| Crystal | Space group | System | Theory | Remark | Calculated band gap [eV] | experiment |
|---|---|---|---|---|---|---|
| Mg3Pd2Au4Zn3 | Imm2 | - | optB88-vdW | - | 0.00 | - |
| B1 yttrium nitride | - | - | DFT (PBEsol) | doubtful: the gap is so narrow that the bands may be crossed or inverted | 0.07 | band gap 1.5 eV |
| ZrAl$_{2}$Si(100) | I4/mmm | 3.8 Å film | HSE06 hybrid DFT | - | 0.00 | - |
| NiAl$_{5}$(11$\bar{2}$0) | P$\bar{3}$m1 | 4.2 Å film | HSE06 hybrid DFT | - | 0.00 | - |
| InAl3Sb4 | R3m | (11-20) surface, 6.6 Å film | HSE06 hybrid DFT | - | 0.60 | - |
| Au$_{5}$Cu$_{4}$Ge | P4/mmm | - | r2SCAN meta-GGA | - | 0.00 | - |
| YbAg$_{2}$Si$_{2}$(100) | I4/mmm | 8.3 Å film | HSE06 hybrid DFT | - | 0.00 | - |
| ordered Sn$_{0.8}$Ge$_{0.2}$Se$_{2}$ | C2/m | - | HSE06+D3 | - | 1.06 | - |
| Ta$_{2}$Ru(001) | I4/mmm | 19.3 Å film | vdW-DF2 | - | 0.00 | - |
| Sc$_{2}$CuGe$_{2}$(010) | C2/m | 6.0 Å film | rev-vdW-DF2 | - | 0.00 | - |
| VRu$_{2}$Zn(110) | Fm$\bar{3}$m | 8.4 Å film | DFT (PBEsol) | - | 0.00 | - |
| Ag$_{6}$InSb | I4/mmm | - | optB88-vdW | - | 0.00 | - |
| MgHgI2 | - | (11-20) film, about 8 Å thick (on the ordered crystal's own axes), with Cl for the outermost I | r²SCAN+D3(BJ) | - | 2.50 | - |
| Hf3TiSe8 | P1 | - | MS0 | - | 0.75 | - |
| Zr6AlGa2N3 | C2/m | - | HSE06 hybrid DFT | - | 0.00 | - |
| ScAlO3 | - | (010) film, about 8 Å thick (on the ordered crystal's own axes), with In for the outermost Sc | HISS+SOC | - | 3.77 | - |
| Ir$_{2}$Co | - | thin (110)-oriented layer, about 9 Å thick ({100} on the underlying cubic axes), with Ni for the outermost Co | DFT (PBEsol) | - | 0.00 | - |
| Au$_{4}$InGa$_{2}$ | - | thin (10$\bar{1}$1)-oriented layer, about 11 Å thick (on the ordered crystal's own axes) | N12 | - | 0.00 | - |
| Ti8C3N2 | C2/m | - | r2SCAN meta-GGA | - | 0.00 | - |
| Pd$_{8}$InSn$_{2}$(001) | Immm | 12.1 Å film | r2SCAN meta-GGA | - | 0.00 | - |
| Pb$_{3}$SeTe$_{2}$(010) | C2/c | 13.4 Å film | HISS | - | 1.52 | - |
| Rh$_{3}$Ga | - | thin (111)-oriented layer, about 13 Å thick, with Al for the outermost Ga | HSE06 hybrid DFT | - | 0.00 | - |
| TiBi | P4/nmm | 2D sheet, 1 layer | rev-vdW-DF2 | - | 0.00 | - |
| Cs$_{2}$NaScH$_{6}$ | - | thin (110)-oriented layer, about 9 Å thick, with F for the outermost H | HSE06 hybrid DFT | - | 4.18 | - |
| C14 YRu$_{2}$(10$\bar{1}$0) | - | 9.0 Å film | HSE06 hybrid DFT | - | 0.00 | bulk YRu2 (C14, P63/mmc): band gap 0 eV (a metal, no gap) |
| PbSb2O6 | P-31m | - | r²SCAN-L | - | 2.27 | optical gap 3.54 eV (taking the edge as indirect, at an unstated temperature, by diffuse reflectance, on a powder) |
| NaNiO$_{2}$ (sodium nickel oxide) | P2$_{1}$/c | (010) facet, 9.0 Å film | HSE06 hybrid DFT | - | 1.76 | - |
| MnSn$_{4}$Te$_{5}$(110) | I4 | 13.8 Å film | HSE12s | not the ground state | 0.81 | - |
| CeSb (cerium antimonide) | Fm$\bar{3}$m | (001) facet, 9.4 Å film | optPBE-vdW | - | 0.00 | bulk CeSb (Fm-3m): band gap 0 eV (a metal, no gap) |
| MnAg$_{7}$AuCu$_{2}$ | Cm | - | HSE06 hybrid DFT | - | 0.00 | - |
| La5Ir2Zn5 | C2/m | (100) surface, 5.7 Å film | HSE12s | - | 0.00 | - |
| Hf$_{4}$TiSSe$_{9}$ | Cm | - | HSEsol | - | 0.80 | - |